Computed values

- tetragonal TbNiSb2 (space group P4/nmm): r2SCAN density 8.60 g/cm³, energy above competing phases 58 meV/atom, states at Fermi level 0.55 per eV per atom
- orthorhombic La3Bi7 (space group Cmmm): r2SCAN ratio of the second-greatest to the greatest of the three principal plasma energies 0.86, share of sunlight that a flat surface absorbs 35 %, transmittance of daylight through a film 10 nm thick 19 %, plasmonic quality −ε1/ε2 at 633 nm 0.20, reflectance at 633 nm 60 %, contrast of the reflectance between polarisations at 633 nm 5 points
- Kurrol's salt (NaPO3) (space group P2_1/c): Meep, on r²SCAN with the gap of HSE06 wire-grid extinction ratio at 193 nm 0.1 dB, wire-grid transmittance at 193 nm 97 %
- orthorhombic Cs2RuO4 (space group Pnma): r2SCAN density 4.51 g/cm³, cohesive energy 4.21 eV/atom
- hexagonal HfAsH (space group P-6m2): HSE06 (remark: without spin-orbit coupling) calculated band gap 0.25 eV
- monoclinic SrFeP2O7 (space group P2_1/c): r²SCAN+U volume 12.9 Å³ per atom
- La8Ge5Te (space group I-4): r²SCAN, from the optical spectrum plasma energy of the free electrons 1.55 eV
- orthorhombic Dy3GaO6 (space group Cmc2_1): HSE06 (remark: 4f moments left out) magnetic moment 0.00 μB per atom
- VFe6Ge (space group P4/mmm): r²SCAN+DMFT at 600 K with a fixed double counting, paramagnetic, with an assumed rate for phonons resistivity at 600 K by DMFT 161 μΩ cm, paramagnet's Seebeck coefficient at 600 K by DMFT -19 μV/K
- Al5As3Se3 (space group Cm), carriers: both: a thermal average over PBEsol's bands (fitted to HSE06's) electrons' conductivity mass on HSE06's bands 0.382 mₑ
- double perovskite Ba2LuNbO6: HSE06 calculated band gap 4.53 eV
- tetragonal MgGa2SnN4 (space group I-42m): G0W0@r²SCAN, with spin-orbit coupling where it matters, averaged at 300 K, over all directions mean hole mass by G0W0 1.063 mₑ
- MgSnO3 (space group R3c): r2SCAN formation energy -2.31 eV per atom
- chalcopyrite CuBS2: DD-RSH-CAM with spin-orbit coupling calculated excess of the least direct gap over the band gap by DD-RSH-CAM 0.00 eV
- cubic Mn6Ni16Si7 (space group Fm-3m): r²SCAN, from the optical spectrum plasma energy of the free electrons 1.90 eV
- merenskyite (PdTe2): rev-vdW-DF2 magnetic moment 0.00 μB per atom
- β-Ge3N4 (space group P63/m): r2SCAN bulk modulus 199 GPa; vs experiment: bulk modulus 218 GPa (β)
- Pr3As2S (space group Immm): r2SCAN formation energy -1.99 eV per atom
- monoclinic Y2O2(O2) (space group C2/m): r2SCAN lattice thermal conductivity along a at 300 K by the Boltzmann equation in r2SCAN 18.05 W/(m K), lattice thermal conductivity along b at 300 K by the Boltzmann equation in r2SCAN 18.29 W/(m K), lattice thermal conductivity along c at 300 K by the Boltzmann equation in r2SCAN 15.83 W/(m K), free path beyond which half of the heat is carried at 300 K by the Boltzmann equation in r2SCAN 42.2 nm, mean lattice thermal conductivity with one isotope of each element at 300 K by the Boltzmann equation in r2SCAN 17.49 W/(m K), share of the heat-carrying phonons' scattering that is by four-phonon collisions at 300 K by the Boltzmann equation in r2SCAN 3.6 %
- monoclinic AgRhTe4 (space group P2/m): r2SCAN density 7.36 g/cm³, energy above competing phases 22 meV/atom, cohesive energy 3.14 eV/atom, states at Fermi level 0.32 per eV per atom
- KNiSbO4 (space group C2): Meep, on r²SCAN+U with the gap of HSE06 wire grid's extinction ratio at 193 nm 13.4 dB, wire grid's transmittance at 193 nm 47 %
- orthorhombic SrAl4O7 (space group Pnma): r2SCAN shear modulus 36 GPa, Young's modulus 80 GPa
- hexagonal Hf4CdC3 (space group P6_3/mmc): r²SCAN, harmonic top of the phonon spectrum by r2SCAN 679 cm⁻¹, lowest phonon among the waves that double the cell (negative if imaginary) by r2SCAN 17 cm⁻¹, ratio of the lowest phonon gap's upper edge to its lower (1 if there is no gap) by r2SCAN 2, harmonic heat capacity per volume at 298 K by r2SCAN 2.217 MJ/(m³·K)
- rhombohedral Sb4Te2S (space group R-3m), (0001) slab: r²SCAN+D4 surface energy 0.15 J/m²
- tetragonal TaMoN (space group P4/nmm): r²SCAN, Reuss's bound at 300 K Reuss bulk modulus at 300 K by r2SCAN 312.4 GPa
- BaCu4As2 (space group R-3m): rev-vdW-DF2 volume 17.9 Å³ per atom; vs experiment: volume 18.09 Å³/atom (diffraction)
- orthorhombic AgMg2GaS4 (space group Pmn2_1): r²SCAN+rVV10 formation energy -1.13 eV per atom
- orthorhombic BaHo2NiO5 (space group Immm): r²SCAN+U lowest optical vibration at Γ 51 cm⁻¹
- tetragonal RbLaFe4As4 (space group P4/mmm): r2SCAN volume 20.9 Å³ per atom
- orthorhombic Sc3BO6 (space group Pnma), (121) slab: r²SCAN+rVV10 surface energy 1.65 J/m²
- orthorhombic MgSiN2 (space group Pna21), temperature: 300, grain: 1000: Boltzmann equation in PET-MAD, on a structure that the potential relaxed and DFT didn't mean lattice thermal conductivity at 300 K by the Boltzmann equation in a learned potential 50.21 W/(m K), lattice thermal conductivity in its best direction at 300 K by the Boltzmann equation in a learned potential 51.77 W/(m K), lattice thermal conductivity in its worst direction at 300 K by the Boltzmann equation in a learned potential 47.49 W/(m K), ratio of the best direction's lattice thermal conductivity to the worst's at 300 K by the Boltzmann equation in a learned potential 1.09, mean lattice thermal conductivity with one isotope of each element at 300 K by the Boltzmann equation in a learned potential 52.30 W/(m K), mean width of the phonons, as a share of their frequency, at 300 K by the Boltzmann equation in a learned potential 0.46 %; vs experiment: thermal conductivity 23 W/(m K) (ceramic, 300 K)
- tetragonal AgGaS2: r²SCAN+rVV10 lattice thermal conductivity along a at 300 K by the Boltzmann equation in r2SCAN 0.98 W/(m K), lattice thermal conductivity along b at 300 K by the Boltzmann equation in r2SCAN 0.98 W/(m K), lattice thermal conductivity along c at 300 K by the Boltzmann equation in r2SCAN 0.86 W/(m K), free path beyond which half of the heat is carried at 300 K by the Boltzmann equation in r2SCAN 6.1 nm, mean lattice thermal conductivity with one isotope of each element at 300 K by the Boltzmann equation in r2SCAN 0.94 W/(m K), share of the heat-carrying phonons' scattering that is by four-phonon collisions at 300 K by the Boltzmann equation in r2SCAN 33.5 %; vs experiment: thermal conductivity 1.5 W/(m K) (in the basal plane, 300 K), thermal conductivity 1.4 W/(m K) (along c, 300 K)